Computed values

Crystal, Space group, Case, Method, Remark, Calculated electronic band gap [eV], lab value
AuAg2Sn2Sb, R-3m, -, HSEsol, -, 0.00, -
Au2GeSSe2, Cmc21, -, HISS, -, 2.33, -
Ag2HgSiS3Te, Cm, -, HSE, -, 1.13, -
KGaSi, P-6m2, -, HSE, -, 0.54, -
CaSe2, Cmcm, -, HISS, doubtful, 0.52, -
SrAgO2, C2/m, +2.4% uniaxial strain along [001], SOGGA11-X, -, 3.28, -
SiS2, Fdd2, -, HSE, -, 4.16, -
Ta4C2SiGe, P-6m2, -, GGA-PBEsol, -, 0.00, -
HfAuZn, P-6m2, -, MS0, -, 0.00, -
rock-salt GaTe, Fm-3m, +0.75% biaxial strain in the (001) plane, optPBE-vdW, -, 0.00, unstrained GaTe (C2/m): band gap = 1.69 eV
Al6GaP3As4, R3m, -, HISS+SOC, -, 2.01, -
Pb4SSe2Te, C2/m, -, HSE, -, 0.89, -
BaPbSO6, P312, -, vdW-DF2, -, 0.93, -
LiIrO2, P-3m1, -, r2SCAN+D3(BJ)-ATM, -, 2.14, -
YScAlN3, P3m1, -1% uniaxial strain along [0001], HSE, -, 1.22, -
Mg2SeTe, P4/mmm, -, r2SCAN0, -, 2.45, -
I, P2/c, -, TASK, -, 1.11, I2 (orthorhombic): band gap = 1.3 eV (approximate value)
YScO3, Imma, at 5 GPa, HSE, -, 5.34, YScO3 (amorphous): band gap = 6.0 eV (film)
Ti4C2GeSn, P-6m2, -, LDA, -, 0.00, -
CrIr5, P-62m, -, HISS, -, 0.00, -
β-HgS, -, -, revPBE0, -, 1.14, "HgS (F-43m): optical gap = 0.54 eV (film, absorption edge from transmission and reflection)"
AgGaTe2O8, C2/m, -, HSE, doubtful: it relaxed to a cell whose proportions differ from the given one's by over 8%, 2.12, -
In4Al2P3Sb3, P3m1, +0.8% uniaxial strain along [11-20], sX-LDA, -, 0.00, -
Pt2Ni4AlGe5, I4/mmm, -, r²SCAN, -, 0.00, -
ZnCdSSe, Cm, at 1 GPa, HSE, -, 2.17, "Cd0.5Zn0.5S0.5Se0.5 (wurtzite, P63mc): band gap = 2.43 eV (film, 300 K, optical transmission)"
Ca2MgSe3, P-3m1, on the lattice of Ca2MgS3, WC, -, 1.74, -
Cu2Ga2Se3Te, C2, -, DD-r2SCANH+SOC, -, 1.14, -
VBiO5, C2/c, -, HSE, -, 2.22, -
NaCuHgSnSe4, I-4, +1.2% biaxial strain in the (110) plane, vdW-DF-C09, -, 0.00, -
PbO2, I41/amd, -, HSE, -, 0.61, "PbO2 (β, P42/mnm): optical gap = 1.7 eV"
B8 BaO, -, -, SCAN, -, 2.89, BaO (Fm-3m): band gap = 3.9 eV
Ni2AlSi2, P-3m1, -, HSE, -, 0.00, -